DFT results

CoCl2, sheet, two monolayers stacked with a 180° twist, chlorine above deeper-lying chlorine by r2SCAN -> net moment 1.0 μB/atom
MnFeCo2Pt2Ni2 (P4mm), (1,1) superlattice by PBEsol -> density of states within about 0.4 eV of the Fermi level 0.985 states/eV per atom, spin polarisation near the Fermi level -22.07 %, largest spin moment on one atom 3.294 μB
HfSeTe, sheet by optB88-vdW (remark: doubtful: it includes the strain energy of another functional's geometry) -> energy of formation -1.0 eV/atom
MoSeTe, sheet, bilayer, 180° twist, Se on top of Te by PBE+D3(BJ) -> lattice constant a 3.389 Å, mean distance to the nearest neighbour 2.599 Å, height between the outermost atoms 10.76 Å, spacing of the two layers' centres 7.256 Å
ordered Hf0.5Zr0.5N (P-6m2) by PBE -> energy of formation -1.8 eV/atom
RuRhNi2 (P3m1) by PET-OMat-S (machine-learned potential) -> elastic constant C44 73.22 GPa, highest zone-centre vibration of the computed cell 270.2 cm⁻¹, Poisson's ratio (Hill average) 0.321, longitudinal speed of sound in a polycrystal 5.764 km/s, transverse speed of sound in a polycrystal 2.961 km/s, elastic Debye temperature 424.4 K
MnCoAs4 (P2/m) by SCAN -> net moment 0.3 μB/atom
BaSrHfZrO6 (R-3m), 2 + 2 superlattice by PBEsol -> mean electron mass 0.48 m_e
Cu2NiSn (Cmcm) by r2SCAN -> density of states within about 0.4 eV of the Fermi level 0.430 states/eV per atom
WO2, sheet by LDA -> electron affinity 5.3 eV
HfMoN2 (P-3m1) by optB88-vdW (remark: doubtful: it includes the strain energy of another functional's geometry) -> energy of formation -1.2 eV/atom
WS2, sheet by rev-vdW-DF2 -> calculated smallest direct gap 1.893 eV
Sb2SeTe2, sheet, two layers, turned 180°, Te over Sb by SevenNet-l3i5+D3(BJ) (machine-learned potential) -> binding energy of the two layers 0.370 J/m²
In2AlPSb2 (I-4m2) by LDA -> energy of formation -0.1 eV/atom
CoPtCu2 (P4mm) by EAM (force field) -> shear modulus (Hill average) 50.77 GPa, Young's modulus (Hill average) 136.8 GPa, elastic constant C11 223.7 GPa, elastic constant C12 91.91 GPa, elastic constant C13 134.1 GPa, elastic constant C33 178.8 GPa
PtAgCu2 (P4/mmm) by PBEsol -> calculated band gap 0.0 eV
hexagonal close-packed Os by PBEsol -> lattice constant a 2.729 Å, lattice constant c 4.311 Å, density 22.72 g/cm³, mean distance to the nearest neighbour 2.670 Å, mean distance from Os to its 12 nearest neighbours 2.700 Å; vs lab value: a = 2.733, c = 4.319 Å (hcp, 298 K), density = 22.48 g/cm³ (hcp, 293 K)
Nb2W4IrPt (Pm) by LDA -> volume 16 Å³/atom
W2ReMoSe8 (P-6m2), (1,1) superlattice by PBE -> density of states within about 0.4 eV of the Fermi level 0.253 states/eV per atom, spin polarisation near the Fermi level 13.57 %, largest spin moment on one atom 0.305 μB
Mg3Zn3SSe5 (Cm), (1,1) superlattice by HSE06@PBE -> calculated band gap 2.6 eV
NbRu2Al (P4/mmm) by PBE -> volume 15 Å³/atom; vs lab value: NbRu2Al (Fm-3m): volume = 14.43 Å³/atom (diffraction)
ZnHfO3 (R-3c) by PBE -> volume 12 Å³/atom
SnBiSbTe4, sheet, two layers, turned 180°, Te over Bi by rVV10 (remark: doubtful) -> ionization energy 5.1 eV
ordered InSe0.5S0.5, sheet, bilayer, one layer rotated by 180°, Se at the hollow site by PBE+D3(BJ) -> binding energy of the two layers 0.292 J/m²